* MgZn₃O₄ (P3m1, #156), Cl atom occupying an O lattice site (Cl_O) (site 4 of 4), sublattice concentration 1/16: MACE-MPA-0 (machine-learned potential) substitution energy 2.1 eV
* SiO2, (001) film, about 9 Å thick, with Se for the outermost O: DFT-PBEsol electron affinity 4.0 eV
* BiSb (R3m), (11-20) surface, 4.5 Å film: LAK (remark: doubtful: it includes the strain energy of another functional's geometry) surface energy 0.2 J/m²
* gamma-GaSe (R3m, #160), atomically thin sheet, layer number N = 1: HSE06@PBE electron affinity 3.3 eV [experiment: GaSe (phase not stated): electron affinity = 3.35 eV]
* Ir₂NiSi₆ (Immm, #71), (100) slab, 5.9 Å thick film: DFT (LDA) density of states within about 0.2 eV of the Fermi level 0.494 states/eV per atom
* CdHgSTe (P2, #3), P atom occupying a Te lattice site (P_Te) (next to 2 Cd and 2 Hg), sublattice concentration 1/6: DFT-PBE substitution energy 1.2 eV
* ε-MoO₃, atomically thin sheet, layer number N = 1: vdW-DF-cx mean electron effective mass 0.57 electron masses
* tetragonal HfO₂, (100) slab, 7.1 Å thick film: HSE06@PBE electron affinity 1.5 eV [experiment: HfO2 (phase not stated): electron affinity = 2.5 eV]
* CoNiSi2 (Pmn21), (010) surface, 5.2 Å film: DFT-r2SCAN density of states within about 0.2 eV of the Fermi level 0.912 states/eV per atom
* Ga₂Cu, (110) slab, thickness ~10 Å, Pt replacing the outermost Ga atoms: DFT-PBEsol computed band gap 0.0 eV
* Si (C2/m), (100) surface, 10.4 Å film, hydrogen-capped: DFT-PBE ionization potential 4.9 eV
* spinel ZnIn2O4 (Fd-3m): DFT (LDA) shear modulus (Hill average) 64.17 GPa, Young's modulus (Hill average) 170.4 GPa, elastic constant C11 233.2 GPa, elastic constant C12 130.7 GPa, elastic constant C44 74.58 GPa, Poisson's ratio (Hill average) 0.328
* Heusler Co₂MnGa, (110) slab, 4.0 Å thick film: DFT-PBEsol computed band gap 0.0 eV [experiment: bulk Co2MnGa (L2_1 full Heusler, Fm-3m): band gap = 0 eV (metallic, no gap)]
* Co₂NiSi₆ (P3̄m1, #164), In atom occupying a Si lattice site (In_Si) (next to 1 Co and 3 Ni), sublattice concentration 1/24: DFT-r2SCAN density of states within about 0.4 eV of the Fermi level 0.237 states/eV per atom
* TaMoSe₄ (P3̄m1, #164): PBE+D3(BJ) density of states within about 0.4 eV of the Fermi level 0.353 states/eV per atom
* Janus SnSSe (P3m1), sheet, 4 layers: r2SCAN+D3(BJ) (remark: doubtful) ionization potential 5.8 eV
* MoRuP (P6̄2m, #189), (101̄0) slab, 15.7 Å thick film: PET-OMat-S (machine-learned potential) surface energy 2.5 J/m²
* CdMgSSe (R3m), (11-20) surface, 8.3 Å film: DFT-PBEsol electron affinity 4.0 eV
* Na₂MgSeS (I2₁2₁2₁, #24): MACE-MPA-0 (machine-learned potential) bulk modulus 26 GPa
* half-Heusler ZrNiSn (F4̄3m, #216), (110) slab, 6.4 Å thick film: CHGNet 0.3.0 (machine-learned potential) surface energy 1.1 J/m²
* MgZn₂Te₃ (P3m1, #156), (112̄0) slab, 8.7 Å thick film: DFT-PBEsol electron affinity 3.4 eV
* fluorite-type CoSi₂, (111) slab, 6.1 Å thick film: DFT-PBEsol surface energy 1.7 J/m²
* Hf3C2N (I4/mmm): DFT-r2SCAN density of states within about 0.2 eV of the Fermi level 0.176 states/eV per atom
* Ga₄PAs₂Sb (Cm, #8), (010) slab, 6.2 Å thick film: DFT-PBE mean distance to the nearest neighbour 2.454 Å, distance between the film's outermost nuclei 4.923 Å, shortest distance between two atoms 2.351 Å
* Al₄GeO₈ (C2/m, #12), (001) slab, 22.8 Å thick film: MACE-MPA-0 (machine-learned potential) surface energy 1.3 J/m²
* ilmenite-type ZnGeO₃: DFT (LDA) (remark: doubtful: it includes the strain energy of another functional's geometry) formation energy -1.9 eV per atom
* SnSi3C4 (P3m1), Bi substituting for Sn, 1 in 4: DFT-PBEsol (remark: doubtful) net spin moment of the cell 0.373 μB, largest spin moment on one atom 0.088 μB
* Zr₂PtZn (P4mm, #99), (110) slab, 4.7 Å thick film: DFT-PBEsol surface energy 1.6 J/m²
* NbS2Cl2 (C2/m), neutral Li interstitial, 30-atom cell: PBE+D3(BJ) (remark: doubtful) computed widest gap near the Fermi level 0.950 eV [experiment: undoped NbS2Cl2 (C2/m): band gap = 1.89 eV (single crystal, 298 K, indirect, optical absorption)]
* K₄Sn₃Si₉P₁₂ (Pm, #6): PET-OMAD-S (machine-learned potential) bulk modulus 17 GPa
* YSc5N6 (C2/m), (100) surface, 4.9 Å film: DFT-PBE work function 3.4 eV
* AgSb (P4/mmm, #123): DFT-r2SCAN (remark: doubtful: the cell and its end members may not have kept one structure) energy of mixing from Ag and Sb in the Fm-3m structure -3.549 meV/atom